Simulation summary

Crystal; Symmetry; System; Theory; Volume per atom [Å^3/atom]; experiment
VSe; Cmcm; at 8 GPa; DFT-PBEsol; 15; VSe (P63/mmc) at ambient pressure: volume = 16.59 Å³/atom (diffraction)